When an atomically thin sheet of bismuth selenide (+3% biaxial strain in its plane) is calculated with DFT-PBE, the lowest optical phonon frequency at Γ (imaginary shown as negative) is 35.54 cm⁻¹. We ran PBE0 on CdAs2 (I4122) (+3% biaxial strain in the (001) plane) and found that its calculated smallest valence-to-conduction band gap at the same k-point is 2.151 eV. We ran PBE+U on MgV2F8 (I4/mmm) and found that its a is 4.931 Å and its c lattice constant is 10.04 Å. In the lab, unstrained PtZrSi (Pnma) shows a volume of 16.17 Å³/atom (295 K, diffraction). When PtZrSi (#62) (+1.5% biaxial strain in the (001) plane) is calculated with DFT-PBEsol, the volume per atom is 16.4 Å3/atom. Measurements on SnO2 (P42/mnm) find a formation enthalpy of -138.8 kcal/mol (rutile). We ran DFT-PBE on rutile SnO2 (P42/mnm) and found that its heat of formation is -1.64 eV atom⁻¹. We ran PBE+U on RbMnHfF7 (Cmcm) and found that its a is 6.722 Å, its lattice constant b is 11.14 Å and its c lattice constant is 8.365 Å. We ran DFT (r2SCAN) on ZrHf2O6 (#139) (at 4 GPa) and found that its volume per atom is 10.6 Å3/atom. We ran DFT-PBE on AlYSc2As4 (#47) (at 5 GPa) and found that its near-Fermi-level density of states (DOS, window half-width ≈ 0.2 eV) is 0.126 states/eV per atom.